First-principles data

| Compound | Space group | System | Functional | Volume [Å³/atom] | lab value |
|---|---|---|---|---|---|
| LaHfPt | P4/nmm | - | r²SCAN | 25.4 | - |
| Zr2Ni3Si4 | Cmce | - | r²SCAN | 13.5 | - |
| Ag2ZnSnSeS3 | Cm | - | r²SCANh | 23.7 | - |
| ZnNiP2O7 | P21/c | - | r²SCAN+U | 10.8 | - |
| NaLiS | P4/nmm | - | r²SCAN | 17.4 | - |
| YAsO3 | Pnma | - | HSE | 13.8 | - |
| Ni2Ir13 | P-1 | - | r²SCAN | 13.8 | - |
| Ru27Si26 | Pm-3m | spin-paired calculation | r²SCAN | 12.5 | - |
| Tc4Fe3Ga2 | P-1 | spin-paired calculation | r²SCAN | 12.8 | - |
| Cd2SnSiP4 | I-4 | - | r²SCAN | 23.3 | - |
| SrZrGe2O7 | C2 | - | r²SCAN+rVV10 | 13.8 | - |
| Tl3BSe3 | P21/m | spin-paired calculation | r²SCAN+rVV10 | 27.2 | Tl3BSe3 (P21/m): volume 27.18 Å³/atom (diffraction) |
| alpha-neodymium(III) sulfide | - | - | r²SCAN | 23.9 | - |
| Sc3VO6 | Ia-3 | - | r²SCAN+U | 11.5 | - |
| Y16Al15VO48 | P-1 | - | r²SCAN0 | 10.1 | - |
| Hf3Se4 | P63/m | - | r²SCAN | 24.3 | - |